Calculated properties

At the DFT (PBE) level, hexagonal Na3Bi(0001) surface (P63/mmc) (d_slab = 19.3 Å) (remark: doubtful: the gap is so narrow that the bands may be crossed or inverted) shows a calculated smallest direct gap of 0.034 eV. Measurements on Na3Bi (P63/mmc) find a band gap of 0.36 eV (film, 1 layer, 5 K, scanning tunnelling spectroscopy).
According to revPBE, NiCu(100) surface (C2/m) (d_slab = 16.2 Å) has a work function of 4.9 eV.
At the DFT (PBE) level, Pb_Sb (site 3 of 4) in a sheet of Sb4S3SeTe2 (site fraction 1/16) (remark: doubtful) shows a work function of 5.2 eV.
According to vdW-DF-cx, neutral Hf_Zr in ZrHfO4 (P-4m2) (48 atoms/cell) has a calculated widest gap near the Fermi level of 4.232 eV and a calculated gap between filled and empty levels of 4.232 eV.
According to DFT (PBEsol), Sb_Si in sinoite (Si2N2O) (site fraction 1/12) has a lattice constant a of 9.089 Å, a lattice constant b of 5.545 Å, a lattice constant c of 4.913 Å, a mean distance from the doped site to its 4 nearest neighbours of 2.039 Å and a change in volume per atom of 3.061 %.
At the r²SCAN+rVV10 level, CdI2-type FeBr2 (P-3m1) shows a lattice constant a of 3.702 Å, a lattice constant c of 6.213 Å, a density of 4.856 g/cm³, a mean distance to the nearest neighbour of 2.604 Å and a mean spacing of the layers of 6.213 Å. Experiment gives it a = 3.772 Å (CdI2 type) and a density of 4.636 g/cm³ (C6).
According to DFT (PBEsol), the (110) surface of rutile TiO2 (P42/mnm) (16.2 Å film) has an electron affinity of 5.7 eV. As measured, TiO2 (rutile, P42/mnm) has an electron affinity of 3.9 eV (approximate).
At the DFT (PBE) level, neutral V_Al in alpha-NaAlO2 (biaxially strained by +1.2% in the (0001) plane (ordered-cell indices), supercell of 28 atoms) shows a calculated widest gap near the Fermi level of 4.326 eV and a calculated gap between filled and empty levels of 0.000 eV.
According to PET-OMat-S (machine-learned potential), SnGe5 (Imm2) has a volume of 26 Å³ per atom.
At the DFT (PBE) level, TaNb5N6 (R32) shows a density of states within about 0.4 eV of the Fermi level of 0.116 states/eV per atom.
At the DFT (PBEsol) level, In2CS(11-20) surface (R3m) (d_slab = 7.6 Å) shows a calculated smallest direct gap of 0.698 eV.
At the SevenNet-0 (machine-learned potential) level, neutral V_In in Mn6InGaC2 (Fm-3m) (40-atom cell, chemical potentials of the pure elements) shows a formation energy of 1.9 eV.
At the LAK level, Si_N (site 2 of 3) in B4N3P (Cm) (site fraction 1/15) (remark: doubtful: it includes the strain energy of another functional's geometry) shows a substitution energy of 6.9 eV.
At the r²SCAN+D3(BJ) level, a nanosheet of 1T-TiSe2 (P-3m1) (3 monolayers) shows a mean distance to the nearest neighbour of 2.547 Å, a height between the outermost atoms of 15.21 Å and a mean spacing of the layers of 6.077 Å.
According to hybrid DFT (HSE06), In2NP(11-20) surface (P3m1) (d_slab = 5.8 Å) has a calculated band gap of 1.3 eV.
At the RPBE level, Cd8Zn3HgS2Se10 (P1) (remark: doubtful: it includes the strain energy of another functional's geometry) shows a formation energy of -0.6 eV per atom.
According to DFT (PBE), a (101) film of Ni2TlS2 (about 7 Å thick, with O for the outermost S) has a net magnetic moment of 0.4 μB per atom.
According to DFT (PBEsol), SnGe7 (P3m1) has a lattice constant a of 4.098 Å and a lattice constant c of 13.40 Å.
According to HSE06+D3(BJ)-ATM, Ca4Hf3ZrS12 (Pm) has a calculated widest gap near the Fermi level of 1.327 eV and a calculated gap between filled and empty levels of 1.327 eV.
According to PBEsol+D3, a nanosheet of BiSbTe3 (R3m) (2 monolayers) (remark: doubtful) has an ionization potential of 4.9 eV.
At the PET-OMAD-S (machine-learned potential) level, cubic perovskite BaZrO3 shows a shear modulus (Hill average) of 92.62 GPa, a Young's modulus (Hill average) of 231.1 GPa, an elastic constant C11 of 304.1 GPa, an elastic constant C12 of 77.07 GPa, an elastic constant C44 of 80.83 GPa and a Poisson's ratio (Hill average) of 0.248. In experiments on it, the shear modulus is 103 GPa, the Young's modulus is 240.5 GPa (polycrystal, 96% dense, 298 K) and the Poisson's ratio is 0.31.
At the DFT (PBE) level, Mo_Zr in AuBe5-type ZrNi5 (site fraction 1/4) (remark: doubtful) shows a net spin moment of the cell of 0.004 μB.
According to HSE06@PBE, the (11-20) surface of Cd2SeTe (R3m) (4.5 Å film) has a calculated band gap of 2.6 eV.
According to DFT (PBEsol), TaNbN2 (P-6m2) has a lattice constant a of 2.930 Å and a lattice constant c of 11.46 Å.